Computed values

We ran r2SCAN + spin-orbit coupling on La₂H₄Po [R3̄m] and found that its r2SCAN band gap with spin-orbit coupling is 1.31 eV.

When HfTi₂Pd₄Sb₄ [I4̄2m] is calculated with r2SCAN + spin-orbit coupling, the r2SCAN band gap with spin-orbit coupling is 0.72 eV.

When Ag2HgGeTe3Se [Cm] is calculated with r2SCAN + spin-orbit coupling, the r2SCAN band gap with spin-orbit coupling is 0.08 eV.

We ran r2SCAN + spin-orbit coupling on Rb₂CeSnSe₄ [P2/m] and found that its r2SCAN band gap with spin-orbit coupling is 0.13 eV.

We ran r2SCAN + spin-orbit coupling on SrZrTeO6 [P-31c] and found that its r2SCAN band gap with spin-orbit coupling is 3.68 eV.

We ran r2SCAN + spin-orbit coupling on C₈H₈FNO₂ [P2₁/c] and found that its r2SCAN band gap with spin-orbit coupling is 4.13 eV.

As measured, YCuTe2 (low-temperature trigonal, P-3m1) has a band gap of 0.6 eV (ceramic). We ran r2SCAN + spin-orbit coupling on YCuTe₂ [Pnma] and found that its r2SCAN band gap with spin-orbit coupling is 0.60 eV.

When BaGeSi [P213] is calculated with r2SCAN + spin-orbit coupling, the r2SCAN band gap with spin-orbit coupling is 0.26 eV.

When Rb₂K₂HgAs₂ [R3̄m] is calculated with r2SCAN + spin-orbit coupling, the r2SCAN band gap with spin-orbit coupling is 1.05 eV.

We ran r2SCAN + spin-orbit coupling on C₁₂H₈Br₂GeN₂ [C2/c] and found that its r2SCAN band gap with spin-orbit coupling is 1.57 eV.

We ran r2SCAN + spin-orbit coupling on CaSb2F8 [C2/m] and found that its r2SCAN band gap with spin-orbit coupling is 4.96 eV.

When BaSO₄ [Cmcm] is calculated with r2SCAN + spin-orbit coupling, the r2SCAN band gap with spin-orbit coupling is 6.34 eV.

We ran r2SCAN + spin-orbit coupling on Ag2CuPO4 [P1] and found that its r2SCAN band gap with spin-orbit coupling is 0.65 eV.

When Mg₆Pb₂Ge [Immm] is calculated with r2SCAN + spin-orbit coupling, the r2SCAN band gap with spin-orbit coupling is 0.00 eV.

We ran r2SCAN + spin-orbit coupling on Sr₂CaPbS₄ [P2/m] and found that its r2SCAN band gap with spin-orbit coupling is 2.46 eV.

We ran r2SCAN + spin-orbit coupling on BiZrTaO₆ [P3̄1c] and found that its r2SCAN band gap with spin-orbit coupling is 2.23 eV.

We ran r2SCAN + spin-orbit coupling on RbTl(BF₄)₂ [R3̄m] and found that its r2SCAN band gap with spin-orbit coupling is 6.03 eV.

We ran r2SCAN + spin-orbit coupling on Ca₂Al(OH)₆Br·2H₂O [P1̄] and found that its r2SCAN band gap with spin-orbit coupling is 5.02 eV.

We ran r2SCAN + spin-orbit coupling on CsSb₄F₁₃ [I4̄] and found that its r2SCAN band gap with spin-orbit coupling is 5.17 eV.

When NaHgF₃ [P2₁3] is calculated with r2SCAN + spin-orbit coupling, the r2SCAN band gap with spin-orbit coupling is 1.77 eV.

When K2CuInCl6 [Fm-3m] is calculated with r2SCAN + spin-orbit coupling, the r2SCAN band gap with spin-orbit coupling is 0.12 eV.

We ran r2SCAN + spin-orbit coupling on LiGa₄I₅ [I4] and found that its r2SCAN band gap with spin-orbit coupling is 1.90 eV.

When C14H14ClNO6 [P-1] is calculated with r2SCAN + spin-orbit coupling, the r2SCAN band gap with spin-orbit coupling is 3.05 eV.

Experiment gives BPS4 (alloy, Ibam) a band gap of 3.3 eV (UV-vis-NIR spectroscopy). We ran r2SCAN + spin-orbit coupling on BPS₄ [P222] and found that its r2SCAN band gap with spin-orbit coupling is 2.59 eV.